Cs2 Cu1 Nb1 Te4 (C2)
functional: r2SCAN meta-GGA
mean atomic volume: 41 Å³ per atom

Lu2 O7 Ti2 (C2/m)
functional: HSE06 hybrid DFT
mean atomic volume: 14 Å³ per atom

Pd2PtAl6 (Immm)
functional: r2SCAN meta-GGA
mean atomic volume: 17 Å³ per atom

WMo2Se2S4 (P3m1)
functional: HSE06+D3
mean atomic volume: 17 Å³ per atom

O3 Rh2 (Pbca)
functional: r2SCAN meta-GGA
mean atomic volume: 10 Å³ per atom

Be4 C3 Si1 (P-4m2)
functional: r2SCAN meta-GGA
mean atomic volume: 8 Å³ per atom

1T-IrTe2
functional: rev-vdW-DF2
mean atomic volume: 25 Å³ per atom
expt.: IrTe2 (C2): volume 23.77 Å³/atom (100 K, diffraction)

güggenite (Cu2MgO3)
functional: r2SCAN+U+rVV10
mean atomic volume: 10 Å³ per atom
expt.: volume 9.94 Å³/atom (diffraction)

LuCuO2 (P63/mmc)
functional: r2SCAN+U
mean atomic volume: 15 Å³ per atom

K1 Li1 Te1 (P4/nmm)
functional: HSE06 hybrid DFT
mean atomic volume: 30 Å³ per atom
expt.: volume 30.12 Å³/atom (diffraction)

Ga1 Hg2 Na1 Te4 (I-42m)
functional: HSE06+D3
mean atomic volume: 33 Å³ per atom

Al1 Ca1 H24 Ir2 Re1 Y4 (R3m)
functional: r2SCAN meta-GGA
mean atomic volume: 10 Å³ per atom

Ge7 Mn6 O30 Ti5 (P-1)
functional: r2SCAN+U
mean atomic volume: 12 Å³ per atom

O9 Ta2 V4 (C2/c)
functional: r2SCAN+U
mean atomic volume: 11 Å³ per atom

Be2 Mg1 O3 (Cmc21)
functional: HSE06 hybrid DFT
mean atomic volume: 8 Å³ per atom

ZnSiSbAs (Cc)
functional: HSE06 hybrid DFT
mean atomic volume: 24 Å³ per atom

Hf1 Nb1 Tc1 Ti1 (F-43m)
functional: GGA-PBEsol
mean atomic volume: 17 Å³ per atom

Cl3 Ge1 I1 Na2 (Imm2)
functional: r2SCAN+rVV10
mean atomic volume: 27 Å³ per atom

LaZnSnAs (I4/mmm)
functional: r2SCAN+rVV10
mean atomic volume: 24 Å³ per atom

SrNiH3 (Pm-3m)
functional: r2SCAN meta-GGA
mean atomic volume: 10 Å³ per atom

C3 Cl8 Hf4 V3 (P-3m1)
functional: r2SCAN meta-GGA
mean atomic volume: 19 Å³ per atom

1T-GeS2 (P-3m1)
functional: vdW-DF-cx
mean atomic volume: 20 Å³ per atom
expt.: GeS2 (I-42d): volume 22.88 Å³/atom (diffraction)

Hg2 O4 W1 (P21/c)
functional: HSE06 hybrid DFT
mean atomic volume: 18 Å³ per atom

HgTiO3 (R3c)
functional: r2SCAN meta-GGA
mean atomic volume: 12 Å³ per atom